Calculated properties

## In2Te3 (Cmc21)
PET-MAD-S 1.6+D3(BJ) (machine-learned potential) results
V/N: 33.6 Å³/atom
expt.: In2Te3 (F-43m): volume 35.18 Å³/atom (diffraction)